Simulation summary

wurtzite indium antimonide, +0.75% uniaxial deformation along [1-100] / GGA-PBEsol (remark: without LO-TO splitting) / highest zone-center phonon: 174 cm-1 [observed: unstrained InSb (zincblende, F-43m): highest zone-centre phonon = 179.6 cm⁻¹ (300 K, polarized micro-Raman)]
gallium telluride (GaTe), 2D sheet / PET-MAD-S 1.6 (machine-learned potential) (remark: without LO-TO splitting) / highest zone-center phonon: 289 cm-1